Calculated properties

monoclinic S5Ta2 (space group C2/m)
functional: r2SCANh
remark: doubtful: the step to a band edge, which was taken from another method's bands, may not hold here
theoretical smallest valence-to-conduction band gap at the same k-point: 1.319 eV

cubic cesium tribromogermanate (space group Pm-3m)
functional: AM05
theoretical smallest valence-to-conduction band gap at the same k-point: 0.501 eV

hexagonal Ba3O9SrTa2 (space group P63/mmc)
functional: r2SCAN
theoretical smallest valence-to-conduction band gap at the same k-point: 4.439 eV

trigonal ordered Mg0.25Zn0.75O (space group P3m1), biaxial ε∥ = +1.2%, (11-20) plane
functional: PBE0@PBE
theoretical smallest valence-to-conduction band gap at the same k-point: 3.658 eV
measured: Mg0.25Zn0.75O (alloy, wurtzite, P63mc): band gap = 3.8 eV (film, 300 K, optical absorption)

orthorhombic ordered PbZr0.5Ti0.5O3 (space group Pmm2), uniaxial strain ε = +2% along [001]
functional: r2SCAN
theoretical smallest valence-to-conduction band gap at the same k-point: 2.771 eV

trigonal ordered Ga0.625Al0.375Se (space group P3m1)
functional: PBE0@PBE
theoretical smallest valence-to-conduction band gap at the same k-point: 2.638 eV

orthorhombic ordered Hf0.25Zr0.25Ti0.5O2 (space group Pmm2)
functional: B3LYP+D3(BJ)
theoretical smallest valence-to-conduction band gap at the same k-point: 4.084 eV

WSnS4 (space group P-6m2)
functional: r2SCAN+rVV10
remark: doubtful: the gap is so narrow that the bands may be crossed or inverted
theoretical smallest valence-to-conduction band gap at the same k-point: 1.332 eV

orthorhombic O4SiZr (space group Cmmm)
functional: GW (G₀W₀@PBE)
theoretical smallest valence-to-conduction band gap at the same k-point: 3.176 eV

CdI2-type stannic selenide, biaxial ε∥ = -0.5%, (0001) plane
functional: PBE+D3(BJ)
theoretical smallest valence-to-conduction band gap at the same k-point: 0.928 eV
measured: unstrained SnSe2 (CdI2 type, P-3m1): smallest direct gap = 1.62 eV (single crystal, 300 K, forbidden direct transitions, optical absorption edge)

tetragonal CuS2Sc (space group I-42d)
functional: AM05
theoretical smallest valence-to-conduction band gap at the same k-point: 1.364 eV
measured: CuS2Sc (P3m1): smallest direct gap = 2.3 eV (optical absorption)

monoclinic ordered Mg0.5Zn0.5Se (space group Cm), uniaxial strain ε = -1.2% along [001]
functional: PBEsol
theoretical smallest valence-to-conduction band gap at the same k-point: 1.734 eV

tetragonal N2Sr2Zn (space group I4/mmm), biaxial ε∥ = -1%, (001) plane
functional: PBEsol
theoretical smallest valence-to-conduction band gap at the same k-point: 0.783 eV

trigonal Hf2SSe5Zr (space group P3m1), biaxial ε∥ = +1.5%, (0001) plane
functional: r2SCAN
theoretical smallest valence-to-conduction band gap at the same k-point: 1.121 eV

marcasite FeS2 (space group Pnnm)
functional: PBE
theoretical smallest valence-to-conduction band gap at the same k-point: 1.173 eV

hexagonal NaNbS2 (space group P63/mmc)
functional: HSE06@PBE
theoretical smallest valence-to-conduction band gap at the same k-point: 1.844 eV

rutile titanium(IV) oxide, uniaxial strain ε = +2% along [001]
functional: PBE
theoretical smallest valence-to-conduction band gap at the same k-point: 1.768 eV
measured: unstrained TiO2 (rutile, P42/mnm): smallest direct gap = 3.2 eV

ordered Al0.5In0.25Ga0.25Te0.25Se0.75, isolated sheet, ε_biax = +1% in plane
functional: PBE0@PBE
theoretical smallest valence-to-conduction band gap at the same k-point: 3.362 eV

tetragonal ordered Hf0.5Ti0.5O2 (space group P-4m2), in the HfZrO4 lattice
functional: HSE06+D3(BJ)
theoretical smallest valence-to-conduction band gap at the same k-point: 3.773 eV

monoclinic Li4NbO6Sb (space group C2)
functional: LDA
theoretical smallest valence-to-conduction band gap at the same k-point: 2.460 eV

tetragonal ordered Ba0.5Ca0.5ZrO3 (space group P4/mmm), in the BaSrZr2O6 lattice
functional: r2SCAN0
theoretical smallest valence-to-conduction band gap at the same k-point: 6.310 eV

rhombohedral InO3Sc (space group R3c), in the GaScO3 lattice
functional: HSE06
theoretical smallest valence-to-conduction band gap at the same k-point: 5.069 eV

trigonal ordered Hf0.5Zr0.5Se2 (space group P-3m1), biaxial ε∥ = +2.25%, (0001) plane
functional: revPBE
theoretical smallest valence-to-conduction band gap at the same k-point: 0.813 eV

pyrite-type ruthenium(IV) sulfide, initial structure: pyrite
functional: LDA
theoretical smallest valence-to-conduction band gap at the same k-point: 0.978 eV
measured: smallest direct gap = 1.85 eV

CuZn2InSe4 (space group I-42m)
functional: r2SCAN
theoretical smallest valence-to-conduction band gap at the same k-point: 0.704 eV

aluminium nitride, sheared by +2.25% between the [1-100] and [0001] axes
functional: HSE06@PBE
theoretical smallest valence-to-conduction band gap at the same k-point: 5.513 eV
measured: unstrained AlN (hexagonal, P63mc): band gap = 6.0 eV

BaNa2S2 (space group P-3m1)
functional: PBE0
theoretical smallest valence-to-conduction band gap at the same k-point: 4.775 eV

orthorhombic ordered SnZr0.5Ti0.5O3 (space group Pmm2)
functional: HSE03
theoretical smallest valence-to-conduction band gap at the same k-point: 2.637 eV

cadmium diiodide, isolated sheet
functional: HSE06
theoretical smallest valence-to-conduction band gap at the same k-point: 3.742 eV

tetragonal ordered Hf0.5Zr0.5GeO4 (space group I-4), biaxial ε∥ = +2%, (001) plane
functional: HSE06@PBE
theoretical smallest valence-to-conduction band gap at the same k-point: 5.663 eV

rhombohedral ClLi4N (space group R-3m)
functional: r2SCAN
theoretical smallest valence-to-conduction band gap at the same k-point: 2.486 eV

tetragonal ordered Al0.4Ga0.6P (space group I-4m2)
functional: PBE
theoretical smallest valence-to-conduction band gap at the same k-point: 1.569 eV